First-principles data

With DFT-HSE06, we obtain for Ca2Au (space group I4/mmm) (on the lattice of Ca2Rh) (remark: doubtful) a D(E) averaged from about 0.2 eV below to about 0.2 eV above EF of 0.596 states/eV per atom.
With DFT-r2SCAN, we obtain for BaAuIn5 (space group P4/mmm) a D(E) averaged from about 0.2 eV below to about 0.2 eV above EF of 0.443 states/eV per atom.
Calculations on FePt2Ni (space group P4/mmm) with DFT-PBEsol yield a D(E) averaged from about 0.2 eV below to about 0.2 eV above EF of 0.873 states/eV per atom, an average band velocity magnitude at EF of 3.463 10⁵ m/s, a spin polarization near the Fermi level of -56.24 % and a maximum spin magnetic moment on a single atom of 3.166 μB.
Calculations on Sr2Mg2Au2Si3Ge (space group C2) with DFT-PBEsol yield a D(E) averaged from about 0.2 eV below to about 0.2 eV above EF of 0.252 states/eV per atom.
With WC, we obtain for In2AlP3 (space group P-3m1) a D(E) averaged from about 0.2 eV below to about 0.2 eV above EF of 0.488 states/eV per atom.
With DFT-r2SCAN, we obtain for B5N4As (space group Imm2) a D(E) averaged from about 0.2 eV below to about 0.2 eV above EF of 0.015 states/eV per atom.
With DFT-HSE06, we obtain for Ni5Al3 (space group Cmmm) (+3% biaxial strain in the (010) plane) a D(E) averaged from about 0.2 eV below to about 0.2 eV above EF of 0.309 states/eV per atom, an E(ε) − E(0) of 13.78 meV/atom and a half-trace of the in-plane stress tensor (compression negative) of 5.803 GPa.
Calculations on MnCu4In (space group F-43m) with DFT-r2SCAN yield a D(E) averaged from about 0.2 eV below to about 0.2 eV above EF of 0.322 states/eV per atom, a spin polarization near the Fermi level of 25.94 % and a maximum spin magnetic moment on a single atom of 4.303 μB. In experiments on MnCu4In (P63mc), the ordered moment is 4.5 μB (for Mn, at 22 K, by neutron diffraction).
Calculations on Mg5PdAl (space group P4/mmm) with revTPSS yield a D(E) averaged from about 0.2 eV below to about 0.2 eV above EF of 0.332 states/eV per atom.
With DFT-r2SCAN, we obtain for ScCdNi4 (space group F-43m) (-1% uniaxial strain along [001]) a D(E) averaged from about 0.2 eV below to about 0.2 eV above EF of 0.621 states/eV per atom, an E(ε) − E(0) of 0.704 meV/atom and a σ (uniaxial, tension positive) of -1.732 GPa.
Calculations on LaAu2Sn2 (space group P21/m) with DFT-HSE06 (remark: doubtful) yield a D(E) averaged from about 0.2 eV below to about 0.2 eV above EF of 0.302 states/eV per atom.
Calculations on CaLa2SnN (space group P4/mmm) with DFT-PBEsol yield a D(E) averaged from about 0.2 eV below to about 0.2 eV above EF of 0.470 states/eV per atom, a G_VRH of 47.16 GPa, an E_Hill of 116.2 GPa, an elastic modulus C11 of 152.5 GPa, an elastic modulus C12 of 35.31 GPa and an elastic modulus C13 of 39.67 GPa.